First-principles data

rhombohedral YHg (R3̄m) by LDA → electronic DOS in a window of about ±0.2 eV centered on the Fermi energy 0.835 states/eV per atom, Fermi-surface average of v_F 5.261 10⁵ m/s, VRH shear modulus G 24.56 GPa, E_Hill 66.04 GPa, E − E(CsCl-type) 180.2 meV/atom, Poisson's ratio ν_H in the Hill approximation 0.344
rhombohedral Hf₂CN (R3̄m) by LDA → E_f -1.6 eV atom⁻¹
SnSiO4 (P2) by GGA-PBEsol → volume 15 A^3/atom
trigonal Mg₃H₄O₅ (P3̄m1) by PBEsol+D3 → VRH shear modulus G 49.72 GPa, E_Hill 124.1 GPa, single-crystal elastic constant C11 197.1 GPa, single-crystal elastic constant C12 58.40 GPa, single-crystal elastic constant C13 20.69 GPa
orthorhombic BaGdAuSi₃ (Fddd) by PBE+U → E_f -0.6 eV atom⁻¹
In3B4N7 (Cm), at 2 GPa by rVV10 → hole effective mass (harmonic mean over directions) 1.541 mₑ
Mg2ZnCl6 (C2/m), -2% biaxial strain in the (001) plane by LDA (VWN) → calculated E_g^dir 4.731 eV
orthorhombic SnSi₂O₆ (C222), under uniaxial strain of +3% in the [010] direction by GGA-PBEsol → a-axis lattice constant 5.203 Å, b 9.821 Å, cell length c 5.768 Å, ρ_calc 3.052 g/cm³, avg. NN distance r_NN 1.654 Å, shortest bond length from O to its first coordination sphere 1.615 Å
rhombohedral In₂SeS (R3m) by HSE06@PBE → calculated bandgap energy 0.9 eV
cubic Fe₇Co (Im3̄m) by LDA → volume 10 A^3/atom
cubic TlAlO₂ (Fd3̄m) by LDA → volume 16 A^3/atom [expt.: TlAlO2 (R-3m): volume 14.90 Å³/atom (diffraction)]
monoclinic GeSi₃O₈ (C2), under uniaxial strain of -1% in the [010] direction by optB88-vdW → hole effective mass (harmonic mean over directions) 2.417 mₑ, E_strain 0.233 meV/atom, σ_uniaxial (tensile > 0) -0.470 GPa
monoclinic ZrWSe₄ (Pc) by PW91 → electronic DOS in a window of about ±0.4 eV centered on the Fermi energy 0.506 states/eV per atom
Sr2HfGeO6 (Fm-3m) by B3LYP → calculated E_g^dir 6.835 eV
trigonal Mg₂ZnO₃ (P3̄m1), (0001) plane strained biaxially by +1.2% by GGA-PBE → average electron effective mass 0.32 mₑ
Ru, external pressure of 6 GPa by PET-MAD-S 1.6 (machine-learned potential) (remark: without LO-TO splitting) → highest-frequency Γ mode without LO–TO splitting 245 1/cm